Calculated properties

| Crystal | Symmetry | Theory | Remark | Result | measured |
|---|---|---|---|---|---|
| BaMg3Se4 | P-3m1, trigonal | hybrid DFT (HSE06) | - | calculated smallest direct gap 2.25 eV | - |
| BBeS2 | I-42m, tetragonal | r²SCAN+rVV10 | - | calculated smallest direct gap 1.90 eV | - |
| Cl2Mg | Pbcn, orthorhombic | hybrid DFT (HSE06) | - | calculated smallest direct gap 6.17 eV | Cl2Mg (R-3m): band gap = 9.2 eV |
| CaF4Sr | R-3m, rhombohedral | DFT (r2SCAN) | - | calculated smallest direct gap 7.82 eV | - |
| F4KMn | R-3, rhombohedral | r²SCAN+U | - | calculated smallest direct gap 2.03 eV | - |
| KPt2Te3 | R-3m, rhombohedral | hybrid DFT (HSE06) | - | calculated smallest direct gap 0.96 eV | - |
| Ba2O6SnW | R3, rhombohedral | hybrid DFT (HSE06) | - | calculated smallest direct gap 2.92 eV | - |
| TlBa2O3Br | P63/mmc | hybrid DFT (HSE06) | - | calculated smallest direct gap 3.41 eV | - |
| zircon-type CrNdO4 | - | r²SCAN+U | 4f levels left out | calculated smallest direct gap 0.46 eV | - |
| FeRuI6 | P-31m | r²SCAN+U | - | calculated smallest direct gap 0.50 eV | - |
| CsRbPa2Se6 | Fm-3m | r²SCANh | - | calculated smallest direct gap 1.57 eV; crystal density 5.78 g cm⁻³ | - |
| orthorhombic BrTl | - | DFT (PBE) | - | calculated smallest direct gap 2.28 eV | BrTl (Pm-3m): smallest direct gap = 3.05 eV (optical) |
| InKSc2Te4 | R-3m, rhombohedral | HSEsol | - | calculated smallest direct gap 1.25 eV; crystal density 5.12 g cm⁻³; signed distance to the hull of all other phases (positive above) 16 meV/atom | - |
| elpasolite Rb2KGaF6 | Fm-3m | hybrid DFT (HSE06) | - | calculated smallest direct gap 8.45 eV | - |
| Mn2O5Sr2 | Pbam, orthorhombic | r²SCAN+U+rVV10 | - | calculated smallest direct gap 1.98 eV | - |
| GeS4Sr2 | P21, monoclinic | hybrid DFT (HSE06) | - | calculated smallest direct gap 3.62 eV | - |
| CsInPt2 | I-42d, tetragonal | hybrid DFT (HSE06) | - | calculated smallest direct gap 0.44 eV; calculated band gap with SOC 0.20 eV | - |
| INa2Ni2O4 | Cm, monoclinic | DFT (r2SCAN) | - | calculated smallest direct gap 0.68 eV | - |
| CsF3O3Os | P-1, triclinic | r²SCAN+rVV10 | - | calculated smallest direct gap 3.05 eV | - |
| CsPaF6 | P63/mmc | hybrid DFT (HSE06) | - | calculated smallest direct gap 6.89 eV | - |
| BiCdClO2 | P21/m, monoclinic | HSE06+D3 | - | calculated smallest direct gap 4.31 eV; crystal density 7.09 g cm⁻³; signed distance to the hull of all other phases (positive above) -17 meV/atom | - |
| Cl2Sn | Pmn21, orthorhombic | hybrid DFT (HSE06) | - | calculated smallest direct gap 3.59 eV | Cl2Sn (Pnma): band gap = 3.9 eV (300 K, diffuse reflectance) |
| Ag5Te4Tl3 | Pm, monoclinic | DFT (PBE) | - | calculated smallest direct gap 0.48 eV | - |
| Bi4Ge3O12 | I-43d, cubic | hybrid DFT (HSE06) | - | calculated smallest direct gap 5.04 eV; calculated band gap with SOC 4.55 eV; crystal density 6.94 g cm⁻³; signed distance to the hull of all other phases (positive above) -35 meV/atom | band gap = 4.1 eV (eulytite, 298 K, approximate), density = 7.13 g/cm³ (298 K) |